| Crystal | Symmetry | Case | Method | Result | expt. |
|---|---|---|---|---|---|
| Ir1 Nb1 | P4/mmm, #123 | - | GGA-PBEsol | bulk modulus 285 GPa | bulk modulus 301 GPa (CuAu type) |
| Ge6 S1 Se4 Te1 | P3m1, #156 | - | r²SCAN | electron effective mass m* 0.25 mₑ | - |
| Fe2 Ni3 Pd4 | C2/m, #12 | - | PET-OMat-S (machine-learned potential) | bulk modulus 128 GPa | - |
| Al4 As2 N1 P1 | P3m1, #156 | at 2 GPa | HSE | computed E_gap 0.6 eV | - |
| Al2 Ga1 In2 Sb5 | I-4m2, #119 | - | r²SCAN | volume 32 Å^3/atom | - |
| Fe1 Si2 | Cmce, #64 | -1.5% biaxial strain in the (100) plane | PBEsol0 | volume 12 Å^3/atom | unstrained Fe1 Si2 (Cmce): volume 12.54 Å³/atom (diffraction) |
| Nb3 Pt5 | P4/mmm, #123 | - | r2SCAN+rVV10 | formation enthalpy -0.7 eV atom⁻¹ | - |
| MgZn5S6 | C222 | - | M05 | reflectance (589 nm) 13.74 %; n at 589 nm 2.178; extinction coefficient k at 589 nm 0.000; n at 193 nm 3.041; extinction coefficient k at 193 nm 0.715 | - |